Simulation summary

## trigonal scandium titanium nitride (Sc$_{2}$Ti$_{3}$N$_{4}$) in P-3m1
r2SCAN meta-GGA results
unit-cell edge length a: 3.071 Å
unit cell dimension c: 12.44 Å
ρ: 4.735 g/cc
average nearest-neighbor distance: 2.140 Å
minimum first-shell coordination distance d$_{min}$ of Ti: 2.103 Å
maximum distance from Ti to its first-shell neighbors: 2.131 Å

## hexagonal U-Hg compound UHg$_{2}$ in P6/mmm
DFT (PBEsol) results
unit-cell edge length a: 5.061 Å
unit cell dimension c: 2.957 Å
ρ: 16.18 g/cc
average nearest-neighbor distance: 2.934 Å
minimum first-shell coordination distance d$_{min}$ of U: 2.957 Å
maximum distance from U to its first-shell neighbors: 3.275 Å
measured: a = 4.99, c = 3.23 Å (C32), density 15.29 g/cm³ (hexagonal)

## tetragonal Br2 O6 Sb4 Sr1 in I4/mmm, +0.75% biaxial strain in the (001) plane
HSE06+D3 results
unit-cell edge length a: 3.808 Å
unit cell dimension c: 32.23 Å
ρ: 5.901 g/cc
average nearest-neighbor distance: 2.329 Å
minimum first-shell coordination distance d$_{min}$ of Br: 3.095 Å
maximum distance from Br to its first-shell neighbors: 4.127 Å

## trigonal Cd3 S4 Se4 Zn5 in P3m1, at 6 GPa
HSE06 hybrid DFT results
unit-cell edge length a: 3.918 Å
unit cell dimension c: 26.12 Å
ρ: 5.299 g/cc
average nearest-neighbor distance: 2.381 Å
minimum first-shell coordination distance d$_{min}$ of Zn: 2.281 Å
maximum distance from Zn to its first-shell neighbors: 2.405 Å

## trigonal lanthanum iridium cobalt oxide (LaIrCoO$_{6}$) in P312, at 4 GPa
DFT (PBEsol) results
unit-cell edge length a: 5.019 Å
unit cell dimension c: 5.039 Å
ρ: 7.341 g/cc
average nearest-neighbor distance: 1.924 Å
minimum first-shell coordination distance d$_{min}$ of Ir: 1.937 Å
maximum distance from Ir to its first-shell neighbors: 1.937 Å

## hexagonal barium palladium nickel antimonide (Ba$_{2}$PdNiSb$_{2}$) in P-6m2, +1.2% biaxial strain in the (0001) plane
DFT (PBEsol) results
unit-cell edge length a: 4.520 Å
unit cell dimension c: 9.675 Å
ρ: 6.629 g/cc
average nearest-neighbor distance: 2.922 Å
minimum first-shell coordination distance d$_{min}$ of Pd: 2.609 Å
maximum distance from Pd to its first-shell neighbors: 2.609 Å

## Sc4P3S in Cmmm, -0.8% biaxial strain in the (100) plane
r2SCAN meta-GGA results
unit-cell edge length a: 7.525 Å
lattice parameter b: 10.50 Å
unit cell dimension c: 3.710 Å
ρ: 3.455 g/cc
average nearest-neighbor distance: 2.617 Å
minimum first-shell coordination distance d$_{min}$ of Sc: 2.605 Å

## Cs2AuH5 in I4mm
HSE06 hybrid DFT results
unit-cell edge length a: 6.316 Å
unit cell dimension c: 9.470 Å
ρ: 4.113 g/cc
average nearest-neighbor distance: 2.059 Å
minimum first-shell coordination distance d$_{min}$ of Cs: 3.174 Å
maximum distance from Cs to its first-shell neighbors: 3.342 Å

## monoclinic Al2 S2 Se3 in Cm
HSE06 hybrid DFT results
unit-cell edge length a: 10.43 Å
lattice parameter b: 6.224 Å
unit cell dimension c: 7.346 Å
ρ: 3.464 g/cc
average nearest-neighbor distance: 2.329 Å
angle β between the conventional lattice vectors a and c: 134.5 deg

## trigonal As2 Ga2 In1 P1 in P3m1, -3% biaxial strain in the (0001) plane
HSE06 hybrid DFT results
unit-cell edge length a: 3.943 Å
unit cell dimension c: 20.25 Å
ρ: 5.298 g/cc
average nearest-neighbor distance: 2.425 Å
minimum first-shell coordination distance d$_{min}$ of As: 2.430 Å
maximum distance from As to its first-shell neighbors: 2.620 Å

## rhombohedral Hf-Mn-Ir compound Hf$_{2}$Mn$_{3}$Ir in R-3m, spins up-up-down
DFT (PBEsol) results
unit-cell edge length a: 4.842 Å
unit cell dimension c: 12.68 Å
ρ: 13.69 g/cc
average nearest-neighbor distance: 2.578 Å

## orthorhombic C$_{5}$H$_{3}$I$_{2}$N in Fmm2, at 1 GPa
HSE06+D3 results
unit-cell edge length a: 6.650 Å
lattice parameter b: 16.82 Å
unit cell dimension c: 6.095 Å
ρ: 3.224 g/cc
average nearest-neighbor distance: 1.331 Å
minimum first-shell coordination distance d$_{min}$ of I: 2.094 Å
measured: C5H3I2N (Fmm2): a = 6.804, b = 17.011, c = 6.196 Å (148 K, diffraction, on the paper's own axes)

## monoclinic ordered Hf$_{0.5}$Ti$_{0.5}$S$_{2}$ in C2/m
r2SCAN+D3(BJ) results
unit-cell edge length a: 13.05 Å
lattice parameter b: 3.520 Å
unit cell dimension c: 6.091 Å
ρ: 4.754 g/cc
average nearest-neighbor distance: 2.451 Å
angle β between the conventional lattice vectors a and c: 117.7 deg

## orthorhombic scandium rhodium silicide (ScRhSi) in Pnma
r2SCAN meta-GGA results
unit-cell edge length a: 6.507 Å
lattice parameter b: 4.060 Å
unit cell dimension c: 7.225 Å
ρ: 6.124 g/cc
average nearest-neighbor distance: 2.554 Å

## orthorhombic S1 Si1 in Cmc2$_{1}$, +0.75% uniaxial strain along [100]
rVV10 results
unit-cell edge length a: 3.383 Å
lattice parameter b: 13.35 Å
unit cell dimension c: 3.972 Å
ρ: 2.228 g/cc
average nearest-neighbor distance: 2.185 Å
minimum first-shell coordination distance d$_{min}$ of S: 2.185 Å
measured: unstrained S1 Si1 (phase not stated): density 1.85 g/cm³

## hexagonal Y-Ni-Zn-Al compound Y$_{3}$NiZn$_{2}$Al$_{3}$ in P-62m, +2% uniaxial strain along [0001]
r2SCAN meta-GGA results
unit-cell edge length a: 6.927 Å
unit cell dimension c: 4.226 Å
ρ: 5.079 g/cc
average nearest-neighbor distance: 2.718 Å
minimum first-shell coordination distance d$_{min}$ of Zn: 2.747 Å
maximum distance from Zn to its first-shell neighbors: 2.983 Å

## rhombohedral yttrium scandium oxide (Y$_{3}$ScO$_{6}$) in R-3, at 4 GPa
HSE06 hybrid DFT results
unit-cell edge length a: 9.354 Å
unit cell dimension c: 10.85 Å
ρ: 4.942 g/cc
average nearest-neighbor distance: 2.133 Å
minimum first-shell coordination distance d$_{min}$ of Sc: 2.087 Å
maximum distance from Sc to its first-shell neighbors: 2.124 Å

## orthorhombic C$_{4}$H$_{11}$NO$_{2}$S in Pmn2$_{1}$
HSE06+D3 results
unit-cell edge length a: 7.740 Å
lattice parameter b: 6.557 Å
unit cell dimension c: 6.371 Å
ρ: 1.409 g/cc
average nearest-neighbor distance: 1.155 Å
measured: a = 7.733, b = 6.629, c = 6.587 Å (100 K, diffraction, on the paper's own axes)

## hexagonal As2 Sc3 Se1 in P6$_{3}$/mmc, +3% uniaxial strain along [0001]
r2SCAN meta-GGA results
unit-cell edge length a: 3.839 Å
unit cell dimension c: 19.72 Å
ρ: 4.797 g/cc
average nearest-neighbor distance: 2.719 Å
minimum first-shell coordination distance d$_{min}$ of Se: 2.857 Å
maximum distance from Se to its first-shell neighbors: 2.857 Å

## rhombohedral Cu-Sn compound Cu$_{6}$Sn in R-3m, +0.75% biaxial strain in the (10-10) plane
r2SCAN meta-GGA results
unit-cell edge length a: 4.137 Å
unit cell dimension c: 18.32 Å
ρ: 9.099 g/cc
average nearest-neighbor distance: 2.465 Å
minimum first-shell coordination distance d$_{min}$ of Sn: 2.614 Å
maximum distance from Sn to its first-shell neighbors: 2.641 Å

## tetragonal U-Mn-Al compound UMn$_{4}$Al$_{8}$ in I4/mmm
DFT (PBEsol) results
remark: doubtful
unit-cell edge length a: 8.664 Å
unit cell dimension c: 5.077 Å
ρ: 5.870 g/cc
average nearest-neighbor distance: 2.589 Å
measured: a = 8.849, c = 5.104 Å (ThMn12 type, X-ray diffraction), density 5.6 g/cm³ (ThMn12 type, X-ray density)

## trigonal Hf2 S5 Se1 Sn1 in P3m1, +1.5% biaxial strain in the (0001) plane
HSE06+D3 results
unit-cell edge length a: 3.702 Å
unit cell dimension c: 18.16 Å
ρ: 5.511 g/cc
average nearest-neighbor distance: 2.568 Å
minimum first-shell coordination distance d$_{min}$ of Se: 2.665 Å
maximum distance from Se to its first-shell neighbors: 2.665 Å

## orthorhombic palladium cadmium gallium arsenide (Pd$_{10}$CdGaAs$_{2}$) in Pmmm, +0.5% biaxial strain in the (100) plane
r2SCAN meta-GGA results
unit-cell edge length a: 3.957 Å
lattice parameter b: 7.020 Å
unit cell dimension c: 8.011 Å
ρ: 10.42 g/cc
average nearest-neighbor distance: 2.571 Å
minimum first-shell coordination distance d$_{min}$ of Cd: 2.825 Å

## tetragonal magnesium copper phosphide (MgCuP) in P4/nmm
r2SCAN meta-GGA results
unit-cell edge length a: 3.827 Å
unit cell dimension c: 6.130 Å
ρ: 4.395 g/cc
average nearest-neighbor distance: 2.486 Å